First-principles data

Formula & Space group & Case & expt. & Functional & Remark & Result \\
\hline
ordered CsK0.5Rb0.5PtC2 & Cm & -1% biaxial strain in the (010) plane & - & DFT (r2SCAN) & without LO-TO splitting & highest optical phonon frequency at Γ 1873 cm^-1 \\
CaLa2Zn & P4/mmm & - & - & DFT (PBEsol) & - & second-order elastic constant C33 26.20 GPa; second-order elastic constant C44 24.70 GPa; direction-averaged ω_p 3.000 eV; intraband plasma frequency ω_p (E ∥ ab) 2.928 eV; c-axis Drude plasma frequency 3.139 eV; directionally averaged resistivity–mean free path product 19.43 10⁻¹⁶ Ω m² \\
LaAgTe (lanthanum silver telluride) & P4/nmm & +1.5% uniaxial strain along [100] & - & DFT (r2SCAN) & - & lattice parameter c 8.928 angstrom; crystal density 6.948 g/cm3; avg. NN distance r_NN 3.224 angstrom; shortest La–neighbor distance in the first coordination shell 3.253 angstrom; distance from La to its farthest first-shell neighbor 3.338 angstrom; avg. transverse strain ε_T -0.576 % \\
FrMnBr3 (francium manganese bromide) & P6_3/mmc & - & - & hybrid DFT (HSE06) & not the ground state & E_form -1.64 eV atom⁻¹ \\
GdIr2Ga2 & I4/mmm & - & - & DFT (r2SCAN) & - & calculated band gap 0.00 eV \\
Mn2CoGe & F-43m & +0.75% uniaxial strain along [001] & unstrained Mn2CoGe (F-43m): saturation moment per atom 0.7475 μB (polycrystal, 5 K, SQUID) & DFT (PBEsol) & doubtful & magnetization M 0.75 Bohr magnetons per atom \\
ordered Sn0.5Si0.5O2 & I-4 & - & - & DD-r2SCANH & - & calculated band gap 7.75 eV \\
Tl2MgSiS4 & I-42m & - & - & hybrid DFT (HSE06) & - & E_form -0.85 eV atom⁻¹ \\